At the AM05 level, KO6Sn2Y (Amm2) (initial symmetry: Cm (No. 8)) (remark: doubtful: it includes the strain energy of another functional's geometry) shows an E_form of -2.03 eV/atom.
At the DFT-r2SCAN level, B3O6Y (Ibam) shows an atomic volume of 9.8 Å3/atom.
At the PET-MAD-S 1.6 (machine-learned potential) level, CsO6Te2 (R-3m) (+2% biaxial strain in (11-20), no Poisson relaxation) (remark: doubtful) shows an E_strained − E_unstrained of 10.98 meV/atom and an average in-plane stress (tensile positive) of 5.259 GPa.
According to DFT-PBE, Ag5LiF6 (P-3m1) (on the lattice of Na5LiF6) has an average nearest-neighbor distance ⟨d_NN⟩ of 2.288 angstrom and an avg. NN distance at the Ag site (6 neighbors) of 2.367 angstrom.
At the PET-MAD-S 1.6 (machine-learned potential) level, Al2Cu (I4/mmm) (+1% strain applied along the [100] axis) shows an E_strained − E_unstrained of 0.512 meV/atom and a stress along the uniaxial loading direction (positive for tension) of 1.127 GPa.
At the DFT-PBEsol level, α-Si2W ((001) plane strained biaxially by -2.4%) shows a cell length a of 3.127 angstrom, a unit-cell parameter c of 7.896 angstrom, a crystal density of 10.32 g/cm^3, an average nearest-neighbor distance ⟨d_NN⟩ of 2.571 angstrom, a shortest W nearest-neighbour distance of 2.571 angstrom and a longest W–neighbour distance in the first coordination sphere of 2.636 angstrom. Measurements on unstrained Si2W (C11b, I4/mmm) find a = 3.213, c = 7.887 Å. Measurements on unstrained Si2W (I4/mmm) find a density of 9.8 g/cm³.
According to LDA+SOC, ClTl (Cmcm) has an atomic volume of 27.0 Å3/atom. In experiments on ClTl (Pm-3m), the volume is 29.68 Å³/atom (diffraction).
According to DFT-r2SCAN, Ba2Bi2O5 (P21/c) has a calculated E_g^dir of 2.389 eV.
At the PET-OMat-S (machine-learned potential) level, CrTiCN (Pmmm) shows a bulk modulus B_0 of 208 GPa.
At the SevenNet-l3i5 (machine-learned potential) level, Li2AuSn (F-43m) (+1.2% biaxial strain in the (111) plane) shows an E_strained − E_unstrained of 1.373 meV/atom and an average in-plane stress (tensile positive) of 1.035 GPa.
According to DFT-PBE, MoW (Cmmm) ((010) plane strained biaxially by -2%) has an atomic volume of 15.6 Å3/atom.
According to HSE06@PBE, BaO6SrZr2 (P4/mmm) has a calculated E_g^dir of 5.171 eV.
At the DFT (LDA) level, BaMg2P2 (P-3m1) shows a reciprocal of the direction-averaged inverse hole effective mass of 0.331 mₑ.
At the WC level, cubic Br3CsPb ((111) plane strained biaxially by -2%) shows a calculated band-gap energy of 1.59 eV.
At the GFN1-xTB (tight binding) level, Mo2S5Se3W2 (Cm) (sheared by +2.25% between the [001] and [010] axes) shows an electron effective mass m* of 0.87 mₑ.
At the DFT-PBE level, HfO8Si2Zr (I-4m2) ((001) plane strained biaxially by +0.8%) shows a cell length a of 6.715 angstrom, a unit-cell parameter c of 5.989 angstrom, a crystal density of 5.582 g/cm^3, an average nearest-neighbor distance ⟨d_NN⟩ of 1.729 angstrom, a shortest Zr nearest-neighbour distance of 2.169 angstrom and a longest Zr–neighbour distance in the first coordination sphere of 2.276 angstrom.